Computed values

r²SCAN+rVV10 predicts that SrMgScF7 (Cmc21) has a bulk modulus K of 66 GPa.
DFT (r2SCAN) gives LiEu2NiN2 (Pmmm) a bulk modulus K of 90 GPa.
DFT-PBE predicts that Zr4TaGa2C3 (R3m) has a bulk modulus K of 149 GPa.
DFT (r2SCAN) gives Sc2CuAl3 (P63/mmc) a bulk modulus K of 100 GPa.
DFT-PBE predicts that ZrTaOsIr (Cmcm) has a bulk modulus K of 222 GPa.
DFT (r2SCAN) predicts that Pd6PtHg2Tl (Cmmm) has a bulk modulus K of 151 GPa.
DFT (r2SCAN) predicts that TaW2B2C (Cmmm) has a bulk modulus K of 349 GPa.
DFT (r2SCAN) predicts that BaCuZnP2 (I-4m2) has a bulk modulus K of 66 GPa.
r²SCAN+rVV10 predicts that CaCuBi (P63/mmc) (no spin) has a bulk modulus K of 53 GPa.
DFT (r2SCAN) gives BaB2O3F2 (P31m) a bulk modulus K of 94 GPa.
DFT (r2SCAN) predicts that hexagonal yttrium oxide (P-3m1) has a bulk modulus K of 152 GPa. Experimentally, Y2O3 (C-type cubic bixbyite, Ia-3) has a bulk modulus of 147 GPa (powder, high-pressure XRD).
DFT (r2SCAN) predicts that defect pyrochlore CsTaTeO6 (Imma) has a bulk modulus K of 134 GPa.
r²SCAN+rVV10 gives ThSnPo (P4/nmm) a bulk modulus K of 72 GPa.
r²SCAN+rVV10 gives Sc2ClF5 (Imm2) a bulk modulus K of 31 GPa.
DFT (r2SCAN) gives NiAs-type ZrTe (P63/mmc) a bulk modulus K of 99 GPa.
r²SCAN+U predicts that CeCoPa2O8 (P42/nnm) has a bulk modulus K of 191 GPa.
DFT (r2SCAN) gives ReTeS (F-43m) a bulk modulus K of 80 GPa.
DFT (r2SCAN) predicts that CaPd2AuBi (P4/nmm) has a bulk modulus K of 83 GPa.
DFT (r2SCAN) predicts that Rh8Pd4Te5 (I4/m) has a bulk modulus K of 167 GPa.
DFT (r2SCAN) gives Li4PdCdGe2 (P-4m2) a bulk modulus K of 61 GPa.
DFT (r2SCAN) gives IrCdIn2 (Cmcm) a bulk modulus K of 96 GPa.
DFT (r2SCAN) predicts that HfW2N4 (Pnnm) has a bulk modulus K of 280 GPa.
DFT (r2SCAN) predicts that LuTaOs2 (Pm-3m) has a bulk modulus K of 221 GPa.
r²SCAN+rVV10 gives Cs2RbAuGe4 (Pmmn) a bulk modulus K of 21 GPa.